Rb2NaCoH6 (space group P-3m1) by SevenNet-0 (machine-learned potential) => V/N 16.2 Å³/atom
AgRh7 (space group Fm-3m, #225), (001) plane strained biaxially by +2.4% by PET-MAD-S 1.6 (machine-learned potential) => V/N 14.4 Å³/atom
ZnMgSrF6 (space group P312, #149), (0001) plane strained biaxially by +0.5% by GGA-PBEsol => V/N 13.9 Å³/atom
Cd4SSe2Te (space group P4/mmm), at 1.5 GPa by GGA-PBEsol => V/N 22.5 Å³/atom
Mg5CdTe6 (space group P3m1, #156) by HSE => V/N 34.0 Å³/atom
CGe11Si2 (space group R3m, #160) by r²SCAN => V/N 20.9 Å³/atom
L12 Fe3Pt (space group Pm-3m), +0.5% biaxial strain in the (111) plane by MACE-MPA-0 (machine-learned potential) => V/N 13.2 Å³/atom; vs experiment: unstrained Fe3Pt (Pm-3m): volume 14.49 Å³/atom (diffraction)
Ni3GeTe4 (space group I-42m, #121) by PET-OMat-S (machine-learned potential) => V/N 25.0 Å³/atom
Ni4CoSi10 (space group C2/m, #12), uniaxial [001] strain of -3% by GGA-PBEsol => V/N 12.6 Å³/atom
Sn4Ni (space group P3121, #152) by r²SCAN => V/N 22.9 Å³/atom
Ge3S4Te2 (space group P-3m1, #164) by r2SCAN+rVV10 => V/N 22.1 Å³/atom
CsNO2 (space group P3121) by r²SCAN => V/N 20.0 Å³/atom